Computed values

According to r²SCAN+rVV10, rutile-type RuO₂(100) on a tetragonal ZnF₂(100) substrate, fit 4 has a shortest distance across the interface of 1.96 Å and a potential step due to the interface dipole of -0.955 eV.

According to r²SCAN+rVV10, cubic CdTe(100) on a cubic BaSe(100) substrate has an interfacial work of separation of 0.564 J m-2, a shortest distance across the interface of 2.71 Å and a potential step due to the interface dipole of 1.41 eV.

According to r²SCAN+rVV10 with HSE06 band edges, a Mn5Si3-type Ti₅Si₃(10-10) contact on rhombohedral GeTe(11-20) (remark: this method failed a lab check: a barrier's change between two metals on one substrate) has an electron injection barrier of 0.682 eV.

According to r²SCAN+rVV10, hexagonal Ru(10-10) on a cubic BaO(100) substrate has a shortest distance across the interface of 2.09 Å and a potential step due to the interface dipole of 3.41 eV.

According to DFT-r2SCAN, wurtzite ZnS [P63mc] has a mean atomic volume of 19.6 Å^3/atom. In experiments on it, the volume is 19.81 Å³/atom (diffraction).

At the HSE06 + spin-orbit coupling level, the Ge/AlAs interface, coherently strained to (110)-oriented GaAs shows a VBO (Ge relative to AlAs) of 1.26 eV, a calculated energy gap of Ge of 0.711 eV and a calculated energy gap of AlAs of 1.97 eV. When the interface of Ge with AlAs is measured, the valence band offset is 0.95 eV (in size, photoemission).

At the r²SCAN+rVV10 with HSE06 band edges level, cubic BaSnO₃(100) covered by tetragonal Pb₂ZrTiO₆(110) [perovskite (100)] shows a VBO (Pb₂ZrTiO₆ relative to BaSnO₃) of 0.912 eV.

At the r²SCAN+rVV10 level, orthorhombic CuSe₂(001) on an orthorhombic AlGaN₂(010) [wurtzite (10-10)] substrate shows a shortest distance across the interface of 1.98 Å and a potential step due to the interface dipole of 1.41 eV.